First-principles data

crystal; space group; case; expt.; functional; E_vac − E_F [eV]
NiHf2; I4/mcm; (101) slab, no spin; -; r²SCAN; 3.7
Ta2ScC3; Immm; (001) slab; -; r²SCAN; 3.5
Rb4O; I4/mmm; (100) slab; -; r2SCAN+rVV10; 2.0
monoclinic VTe2; C2/m; (001) slab; VTe2 (P-3m1): work function 4.7 eV (film, 1 layer, (001) face, 300 K, synchrotron photoemission); r2SCAN+D4; 5.1
Mo2U2C3; C2/m; (001) slab; -; GGA-PBEsol; 3.8
NbO2; I4_1/amd; (101) slab; -; r²SCAN; 4.1
In2CdLi; P4/mmm; (101) slab; -; r²SCAN; 4.0
orthorhombic Co2Si; -; (013) slab; -; r²SCAN; 4.8
Pt5Si3; Pbam; (100) surface; -; r²SCAN; 4.9
TiMo2; P-3m1; (10-12) surface; -; r2SCAN+rVV10; 3.9
AgO; P42/mmc; (101) surface; -; r²SCAN; 5.5
Sn3La; R-3m; (0001) slab; -; LDA; 3.9
HfSc3Te4; P-3m1; (10-13) slab; -; r²SCAN; 3.5
SnSb2; P4/mmm; (101) slab; -; r2SCAN+rVV10; 4.3
Zr8Tc; R-3; (21-31) surface; -; r²SCAN; 3.5
orthorhombic NiGe; Pnma; (210) surface, no spin; -; r²SCAN; 5.0
LiLaMg2; P42/mmc; (112) surface; -; r²SCAN; 3.2
AlRuFeNb; P4/nmm; (100) slab, no spin; -; r²SCAN; 4.5
Ni4SiB; P2_1/m; (112) slab, no spin; -; r²SCAN; 5.0
Be2Pt2K; I4/mmm; (001) slab; -; r²SCAN; 1.1
Ta2HfSb; P4_2/mmc; (001) slab; -; r²SCAN; 4.1
CdHg2; Pnnm; (001) slab; -; r²SCAN; 4.1
Heusler GaPd2Li; Fm-3m; (221) slab; -; r²SCAN; 3.9
FePrLaN2; Pnma; (210) slab; -; r²SCAN; 2.5